Computed values

Calculations on Ni3Fe in Pmmn with DFT-HSE06 yield a calculated band gap of 0.00 eV.
Calculations on CSe2 in P42/mnm (applied [110]–[001] shear of +1.5%) with PBEsol+D3 yield a calculated band gap of 2.00 eV.
With DFT-HSE06, we obtain for Ba2PbMnO6 in P-3m1 (spiral magnetic structure, 120° turn angle) a calculated band gap of 3.13 eV.
Calculations on Ca8BiSbTe4Br2 in C222 with CAM-B3LYP yield a calculated band gap of 3.74 eV.
Calculations on Li2Ge2Se3 in C2/m with TASK yield a calculated band gap of 1.62 eV.
Calculations on Sc6C in P-31m with HISS yield a calculated band gap of 0.00 eV.
With DFT-PBEsol, we obtain for Ba3Cu6SiGe2 in C2/m (under biaxial strain of +0.75% in the (001) plane) a calculated band gap of 0.00 eV.
With DFT-HSE06, we obtain for MgCdZn4O6 in P3 a calculated band gap of 2.56 eV.
With DFT-HSE06, we obtain for TaCo2In in P4/mmm a calculated band gap of 0.00 eV.
Calculations on WSe2 in P-6m2 (+3.6% shear strain between [11-20] and [1-100]) with DFT (LDA) yield a calculated band gap of 1.06 eV. In the lab, unstrained WSe2 (layer-type, P63/mmc) shows a band gap of 1.2 eV.
With DFT (LDA), we obtain for C5H3I2N in Fmm2 a calculated band gap of 2.55 eV.
Calculations on Zn6S2Te3Se in P1 (at p = 4 GPa) with DFT-HSE06 yield a calculated band gap of 2.42 eV.
Calculations on Ba3SrAu2O in C2/m (+0.5% uniaxial strain along [010]) with vdW-DF-cx yield a calculated band gap of 0.00 eV.
Calculations on In2VF6 in C2/m (magnetic moments reversed on every other (001) plane) with BLYP (remark: doubtful: so small a gap may close between the k-points) yield a calculated band gap of 0.10 eV.
Calculations on LaRuPb in P4/nmm with MS0 yield a calculated band gap of 0.00 eV.
With DFT (LDA), we obtain for Hf2Pt2S3Se5 in P3m1 (+2% uniaxial strain along [1-100], other dimensions held) a calculated band gap of 0.30 eV.
With DFT (LDA), we obtain for C9H7N5 in P-1 (at p = 1.5 GPa) a calculated band gap of 3.56 eV.
Calculations on SrTaNO2 in Pmc21 (ε_[010] = +2%, uniaxial) with DFT-r2SCAN yield a calculated band gap of 1.63 eV. Experimentally, unstrained SrTaNO2 (alloy, I4/mcm) has a band gap of 2.16 eV (diffuse reflectance).
Calculations on InGa2TeSe2 in P3m1 with rev-vdW-DF2 (remark: doubtful: the gap is so narrow that the bands may be crossed or inverted) yield a calculated band gap of 0.05 eV.
Calculations on Co2NiAl2 in R3m with MN15-L yield a calculated band gap of 0.00 eV.
Calculations on BeSe2 in Pa-3 (at p = 2 GPa) with DFT-r2SCAN yield a calculated band gap of 1.02 eV.
Calculations on NaNCO in Cm (at the lattice parameters of AgNCO) with DFT (LDA) yield a calculated band gap of 4.19 eV.
Calculations on InTe in Pm-3m (at p = 1.5 GPa) with SCAN yield a calculated band gap of 0.00 eV. In experiments on InTe (tetragonal TlSe-type, I4/mcm) at ambient pressure, the band gap is 0.4 eV (77 K, scanning tunnelling spectroscopy).
With PBEsol+DMFT, we obtain for MoPt2Se3Te3 in Cm a calculated band gap of 0.00 eV.
Calculations on TlCu2InCl6 in R-3 with GW (G0W0@r²SCAN) yield a calculated band gap of 2.76 eV.
Calculations on MgY2O4 in Cmce with HSEsol yield a calculated band gap of 5.60 eV.
Calculations on Pt2Ni2AgRu3 in I4mm with DFT-HSE06 yield a calculated band gap of 0.00 eV.
Calculations on C2Cl4N3As in Cmcm (at the lattice parameters of C2Cl4N3P) with TASK yield a calculated band gap of 3.80 eV.
Calculations on C9H5N in P-1 with HSE06+D3(BJ) yield a calculated band gap of 3.80 eV.
With DFT-r2SCAN, we obtain for PbSn4S5 in C2/m (on the lattice of PbSn4Se5) a calculated band gap of 0.17 eV.
With DFT-HSE06, we obtain for a sheet of WMoO6 (+0.8% biaxial strain in its plane) a calculated band gap of 2.89 eV.
Calculations on Co5WSi4 in P4/mmm with PBEsol+SOC yield a calculated band gap of 0.00 eV.